Sr<sub>3</sub>Mn<sub>2</sub>O<sub>7</sub> [No. 139]
functional: DFT (r2SCAN)
largest spin moment on one atom: 2.737 μB

calcite-type strontium carbonate
functional: HSE06@PBE
computed smallest direct gap: 6.702 eV

MgIr<sub>2</sub>O<sub>4</sub> [No. 227]
functional: DFT-PBEsol
energy of formation: -1.06 eV/atom

Cu3F2Br4 [I4/mmm]
functional: DFT (LDA)
volume: 21.2 Å³/atom

NiO [P42/mmc]
functional: DFT-PBE
volume: 10.0 Å³/atom
lab value: NiO (Fm-3m): volume 9.08 Å³/atom (diffraction)

cadmium indium selenide [No. 111], -0.5% biaxial strain parallel to (001)
functional: DFT (LDA)
mean electron mass: 0.11 m_e
lab value: unstrained CdIn2Se4 (α, P-42m): electron mass 0.15 m_e (300 K, thermoelectric power)

gallium antimonide-I, ε_[001] = -1.6%, uniaxial
functional: DFT (LDA)
energy relative to the unstrained cell: 1.436 meV/atom
uniaxial stress, positive in tension: -0.974 GPa

BiSb<sub>3</sub>Se<sub>3</sub>Te<sub>3</sub> [No. 160], ε_[100] = +1.6%, uniaxial
functional: PBE+D3
energy relative to the unstrained cell: 1.491 meV/atom
uniaxial stress, positive in tension: 0.925 GPa

PbSnO<sub>2</sub>, isolated sheet, uniaxially strained by -0.75% along a shortest lattice vector
functional: revPBE
energy relative to the unstrained cell: -0.007 meV/atom
uniaxial stress, positive in tension: 0.004 N/m

PbSb2O6-type strontium metaantimonate [No. 162], +3% biaxial strain parallel to (0001)
functional: DFT-PBE
volume: 15.6 Å³/atom
lab value: unstrained SrSb2O6 (P-31m): volume 14.35 Å³/atom (294 K, diffraction)

Mg3ZnS4 [Pm-3m]
functional: DFT (LDA)
energy of formation: -1.35 eV/atom

NbTeF2 [P4/mmm], +3.6% biaxial strain in the (001) plane
functional: DFT (LDA)
density of states within about 0.2 eV of the Fermi level: 0.591 states/eV per atom
mean Fermi velocity: 4.483 10⁵ m/s
energy relative to the unstrained cell: 38.67 meV/atom
mean in-plane stress, positive in tension: 7.593 GPa